{"compound": "orthorhombic-I HfO2", "space_group": "Pbca", "method": "r²SCAN", "V/N [Å³ per atom]": 11.0, "lab value": "volume 11.04 Å³/atom (diffraction)"}
{"compound": "Ga2Al3P3As2", "space_group": "#44", "method": "GGA-PBEsol", "V/N [Å³ per atom]": 21.3}
{"compound": "GaAlB2P4", "space_group": "#38", "method": "PET-MAD-S 1.6 (machine-learned potential)", "V/N [Å³ per atom]": 15.7}
{"compound": "Ta6O", "space_group": "C2/m", "method": "BEEF-vdW", "V/N [Å³ per atom]": 16.6}
{"compound": "La2PtTe", "space_group": "#166", "method": "GGA-PBEsol", "V/N [Å³ per atom]": 29.8}
{"compound": "CaMgSe2", "space_group": "#63", "method": "TM", "V/N [Å³ per atom]": 25.0}
{"compound": "Au4In2Sn3BiSb2", "space_group": "I-42m", "method": "GGA-PBEsol", "V/N [Å³ per atom]": 25.2}
{"compound": "MoSbBi", "space_group": "I4/mmm", "system": "at 2 GPa", "method": "HSE06+D3(BJ)", "V/N [Å³ per atom]": 22.4}
{"compound": "PtSn2", "space_group": "#140", "method": "r2SCAN+rVV10", "V/N [Å³ per atom]": 20.8, "lab value": "PtSn2 (Fm-3m): volume 22.19 Å³/atom (diffraction)"}
{"compound": "Zr3CuAu2Ga3Sn3", "space_group": "#2", "system": "biaxial ε_∥ = -1%, (010) plane", "method": "HSE", "V/N [Å³ per atom]": 18.6}
{"compound": "CoPt8", "space_group": "I4/mmm", "system": "+1.5% biaxial strain in the (001) plane", "method": "MEAM (force field)", "V/N [Å³ per atom]": 14.9}
{"compound": "zirconium germanate", "space_group": "#65", "system": "biaxial ε_∥ = -0.75%, (010) plane", "method": "GGA-PBEsol", "V/N [Å³ per atom]": 11.0, "lab value": "unstrained ZrGeO4 (I41/a): volume 10.41 Å³/atom (diffraction)"}